Formula, Space group, System, Theory, Remark, Result
Ba3Sr3Be2O8, "C2, no. 5", -, DFT-r2SCAN, -, calculated band-gap energy 3.59 eV
LiCaLaTeO6, Pc, -, "r²SCAN+U, scaled to measurement", -, Mn²⁺ emission energy (r2SCAN+U) 2.09 eV
RbSm2CuS4, "Cmcm, no. 63", -, r²SCAN+rVV10, -, ΔEf -1.92 eV per atom
sulvanite-type copper vanadium telluride, -, -, r²SCAN+rVV10, -, volume 25.0 Å³ per atom
Li4MgIn2GeTe4S4, "P-42m, no. 111", -, DFT-r2SCAN, -, ΔEf -0.92 eV per atom
NaLiO(10-12), "P6_3/mmc, no. 194", -, DFT-r2SCAN, -, surface formation energy 0.87 J m-2
Pd2S3, "Pmmn, no. 59", H interstitial, "r²SCAN+rVV10, against HSE06's band edges", -, "min(ET − EV, EC − ET) for the deepest defect level 0.34 eV; donor transition level below the conduction band minimum 0.34 eV; EA − EV 0.74 eV; ΔE_form(H_i, q = +1) at the VBM 1.00 eV"
Ca4Tc5O20, C2/c, pH: 7, "a Pourbaix diagram (r²SCAN, with tabulated energies of ions and oxides)", -, "thermodynamic driving force for aqueous decomposition at pH 7 and a potential of 1.23 V 0.24 eV per atom; fraction of non-O, non-H atoms dissolved or released as gas at pH 7 and 1.23 V 100 %; volume of oxygen-bearing solid decomposition products relative to the original volume at 1.23 V and pH 7 0.0"
Mg5Ta4O15, "P1, no. 1", -, DFT-r2SCAN, -, volume 10.9 Å³ per atom
ThSiS4, I41/amd, -, DFT-r2SCAN, -, net magnetic moment μ 0.00 μB per atom
RbPtGa4Ge2, "P4/mmm, no. 123", compare: mixture, BEEF-vdW against the same mixture relaxed again, relaxed again to a volume 10% larger than its try's, BEEF-vdW energy relative to the mixture of competing phases 27 meV atom⁻¹
W13Re12Ga4, I-43m, no spin, DFT-r2SCAN, -, calculated density 17.92 g/cm³; cohesive energy 6.95 eV per atom; total density of states (TDOS) at EF 0.604 per eV per atom
Sc5Se6S2(02-21), "R-3m, no. 166", -, r²SCAN+rVV10, -, surface formation energy 0.50 J m-2
LuTa4Re3Os2, "R-3m, no. 166", -, DFT-r2SCAN, -, calculated density 18.56 g/cm³; E_compound − E_competing phases 78 meV atom⁻¹; cohesive energy 7.92 eV per atom; total density of states (TDOS) at EF 0.19 per eV per atom
PtSeO3, C2/m, -, r²SCAN+rVV10, -, net magnetic moment μ 0.00 μB per atom
VAl4, "P2_1/m, no. 11", -, DFT-r2SCAN, -, calculated density 3.57 g/cm³; E_compound − E_competing phases 29 meV atom⁻¹; cohesive energy 4.05 eV per atom; total density of states (TDOS) at EF 0.31 per eV per atom
Ag8Ir8O27, "R3m, no. 160", -, DFT-r2SCAN, -, K0 163 GPa
Ti2FeAl3, "P6_3/mmc, no. 194", -, DFT-r2SCAN, -, net magnetic moment μ 0.00 μB per atom
BiAlO4, "P-42_1m, no. 113", -, DFT-HSE06, -, calculated smallest valence-to-conduction band separation at the same k-point 1.29 eV
LaAlI6(010), "P-1, no. 2", -, DFT-r2SCAN, -, ionization energy 6.88 eV
TlCl, I41/amd, -, "the study of doping limits (r²SCAN+rVV10, against HSE06's band edges)", -, p-type pinning level E_pin − E_VBM -0.18 eV; CBM energy minus n-type Fermi-level pinning energy 0.37 eV
ScPtAl, Pnma, -, HSEsol, -, calculated band-gap energy 0.00 eV
NbNi2Pd, "P2_1/m, no. 11", -, DFT-r2SCAN, -, volume 13.2 Å³ per atom
Li2Cu2SiTe3Se, "Pnma, no. 62", -, HSE06 with spin-orbit coupling, -, calculated band-gap energy 1.41 eV
Sr6PbGeO2, Pmc21, -, DFT-r2SCAN, without spin-orbit coupling, calculated band-gap energy 0.19 eV
Hf3Au4Sn4, Cm, -, DFT-HSE06, -, calculated smallest valence-to-conduction band separation at the same k-point 0.79 eV; calculated SOC-corrected band gap 0.41 eV
Ba8O7(O2), "I4/mmm, no. 139", -, DFT-r2SCAN, -, volume 20.7 Å³ per atom
GeSi7, "P6_3mc, no. 186", -, DFT-r2SCAN, -, ΔEf 0.02 eV per atom
TaMo5N9(011), "Cm, no. 8", -, DFT-r2SCAN, -, surface formation energy 2.21 J m-2
HgGaS2Cl, "I-42d, no. 122", -, DFT-HSE06, -, calculated band-gap energy 2.53 eV
Nb3In(210), "Pm-3n, no. 223", -, DFT-r2SCAN, -, WF 4.10 eV
Cs8Ga27As19, "R3, no. 146", -, DFT-HSE06, -, calculated band-gap energy 0.79 eV